Computed values

## In3GaAs4 (P1)
DFT (PBEsol) results
lattice constant a: 4.226 Å
lattice constant b: 7.324 Å
lattice constant c: 7.333 Å

## MgZnGe₂O₆ (R3), Al dopant on a Ge site (AlGe) (site 1 of 2), on 1 of 8 sublattice sites
PBE+D3(BJ) results
net spin moment of the cell: 1 μB
largest spin moment on one atom: 0.084 μB

## rubidium lutetium sulfide (RbLuS₂) (R3̄m), neutral Rb self-interstitial (Rbᵢ), 28-atom simulation cell, with respect to the elemental phases
MACE-MPA-0 (machine-learned potential) results
formation energy: 2.52 eV

## clausthalite (lead monoselenide), (001) face, 12.4 Å thick layer
DFT (PBEsol) results
remark: doubtful: it includes the strain energy of another functional's geometry
surface energy: 0.22 J/m²

## VSeTe (P3̄m1), sheet, 4L
PBE+D3(BJ) results
cleavage energy: 0.60 J/m²

## In₅GaP₃Sb₃ (Pm)
PET-MAD-S 1.6 (machine-learned potential) results
bulk modulus: 53 GPa

## Nb-Mo compound Nb₂Mo₃ (C2/m), (100) face, 13.0 Å thick layer
MACE-MPA-0 (machine-learned potential) results
surface energy: 3.02 J/m²

## CdMnCl4 (C2/m), sheet, 2 layers
hybrid DFT (HSE06) results
magnetic moment: 0.83 μB per atom

## Ga₂SeS (P3̄m1)
PBEsol+D3(BJ) results
calculated band gap: 1.11 eV

## rock-salt KCl (Fm-3m), (001) surface, 15.6 Å film
PET-OMAD-S (machine-learned potential) results
surface energy: 0.13 J/m²
measured: surface energy 0.11 J/m² ((001) face, extrapolated to 0 K, cleavage or contact angle)

## MgF2 (Pa-3), (001) surface, 9.9 Å film
GLLB-SC results
calculated band gap: 11.56 eV
measured: bulk MgF2 (P42/mnm): band gap 12.4 eV (reflectance)

## titanium monosilicide(010) surface (Cmmm), 6.2 Å thick layer
DFT (PBEsol) results
mean distance to the nearest neighbour: 2.622 Å
distance between the film's outermost nuclei: 4.108 Å
shortest distance between two atoms: 2.621 Å

## cadmium germanium nitride, (11-20) film, film thickness ~8 Å, plane indexed on the ordered lattice, Hg replacing the outermost Cd atoms
HSEsol results
calculated band gap: 0.92 eV

## Na₁₀In₂Se₇S (Pm)
DFT (PBEsol) results
mean distance from S to its 6 nearest neighbours: 2.809 Å
mean distance from Se to its 6 nearest neighbours: 2.893 Å

## Si₃C₂Ge(110) surface (C222₁), 4.5 Å thick layer
HSE03 results
remark: doubtful: the gap is so narrow that the bands may be crossed or inverted
calculated band gap: 0.09 eV

## hafnium titanate(100) surface (C2), 7.3 Å thick layer
DFT (PBEsol) results
surface energy: 1.04 J/m²

## zinc-blende cadmium monosulfide
PET-OMat-S+D3(BJ) (machine-learned potential) results
volume: 25.2 Å³ per atom
measured: volume 24.81 Å³/atom (diffraction)

## copper bismuth antimonide (Cu₂BiSb) (P6̄m2), at a (0001) biaxial strain of -2%
WC results
density of states within about 0.4 eV of the Fermi level: 0.416 states/eV per atom

## Mo₂Se₃Te (Cm), sheet, 1-layer slab
DFT (PBE) results
remark: doubtful
electron affinity: 3.53 eV

## hafnium zirconium nitride (HfZrN) (Pmn2₁)
PET-OMAD-S (machine-learned potential) results
remark: without LO-TO splitting
highest zone-center phonon: 509 cm⁻¹

## Si₃Ge₃N₈ (Cc)
DFT (PBEsol) results
bulk modulus: 199 GPa

## Co-Pt compound Co₃Pt (Pm3̄m), (111) face, 8.3 Å thick layer
DFT (PBEsol) results
magnetic moment: 1.43 μB per atom

## TiSi₂O₆ (C2), P dopant on an O site (PO) (site 3 of 3), on 1 of 24 sublattice sites
BLYP results
net spin moment of the cell: 1 μB
largest spin moment on one atom: 0.358 μB

## strontium copper germanide (SrCu₂Ge₂) (I4/mmm), (100) face, 8.4 Å thick layer
PBE+D3(BJ) results
remark: doubtful: it includes the strain energy of another functional's geometry
surface energy: 1.36 J/m²

## In2GaP3 (P3m1), neutral Ga vacancy, 24-atom cell
PBEsol+D3(BJ) results
calculated widest gap near the Fermi level: 0.639 eV
calculated gap between filled and empty levels: 0.000 eV

## selenium disulphide (C2)
PBE+D3(BJ) results
shear modulus (Hill average): 11.53 GPa
Young's modulus (Hill average): 28.64 GPa
Poisson's ratio (Hill average): 0.241

## LuInScAlO₆ (R3)
SCAN results
remark: doubtful: it includes the strain energy of another functional's geometry
formation energy: -3.19 eV per atom

## indium gallium aluminum phosphide (In₂GaAl₂P₅) (Cm), (010) face, 4.0 Å thick layer
HSE06@PBE results
calculated band gap: 2.71 eV

## magnesium zinc fluoride (MgZn₃F₈) (Immm)
PET-MAD-S 1.6+D3(BJ) (machine-learned potential) results
bulk modulus: 113 GPa

## Fe5Ni (Cmmm)
MACE-MPA-0 (machine-learned potential) results
bulk modulus: 181 GPa

## tantalum niobium phosphide (TaNbP₂) (Imm2), neutral P self-interstitial (Pᵢ), 32-atom simulation cell, with respect to the elemental phases
r2SCAN+SOC results
remark: doubtful: it includes the strain energy of another functional's geometry
formation energy: 3.78 eV

## SnSiO₄(010) surface (Cmmm), 6.4 Å thick layer
DFT (PBE) results
electron affinity: 5.72 eV